Computed values

We ran r2SCAN on La2PdCu4Ge3 (P-4m2) and found that its mean atomic volume is 18.1 Å3/atom.

When KCu4MgV3O13 (P21/m) is measured, the volume is 12.12 Å³/atom (diffraction). We ran r2SCAN on KCu4MgV3O13 (P21/m) and found that its mean atomic volume is 12.0 Å3/atom.

When MgInGaTe4 (I-4) is calculated with r2SCAN+rVV10, the mean atomic volume is 33.3 Å3/atom.

When Ca1 Ce1 I6 (C2/c, no. 15) is calculated with r2SCAN+rVV10, the mean atomic volume is 43.4 Å3/atom.

We ran r2SCAN+rVV10 on In1 Ir4 Te8 (F-43m, no. 216) and found that its mean atomic volume is 27.9 Å3/atom.

When Fr1 K1 Te1 (Pnma, no. 62) is calculated with r2SCAN+rVV10, the mean atomic volume is 45.9 Å3/atom.

When Cu2 Mg1 Sn1 Te4 (I-42m, no. 121) is calculated with r2SCAN+rVV10, the mean atomic volume is 29.5 Å3/atom.

When Ca2 Fe2 Li1 N3 (C2/c, no. 15) is calculated with r2SCAN, the mean atomic volume is 13.6 Å3/atom.

We ran r2SCAN on Fe2NiPt (I-4m2) and found that its mean atomic volume is 12.7 Å3/atom.

When Co4 Hf1 Rh1 (F-43m, no. 216) is calculated with r2SCAN, the mean atomic volume is 12.8 Å3/atom.

When HfZrCoNi (F-43m) is calculated with r2SCAN, the mean atomic volume is 16.1 Å3/atom.

We ran r2SCAN on CaCuCrS3 (P21/m) and found that its mean atomic volume is 17.9 Å3/atom.

When Ni3PtGe4 (Pm) is calculated with r2SCAN, the mean atomic volume is 14.1 Å3/atom.

We ran r2SCAN+rVV10 on C7H10FO7PS (P-1, no. 2) and found that its mean atomic volume is 9.5 Å3/atom.

When Ga2 In1 Sc1 (P4/mmm, no. 123) is calculated with r2SCAN, the mean atomic volume is 18.9 Å3/atom.

When Y2MoRu3 (R-3m) is calculated with r2SCAN, the mean atomic volume is 18.2 Å3/atom.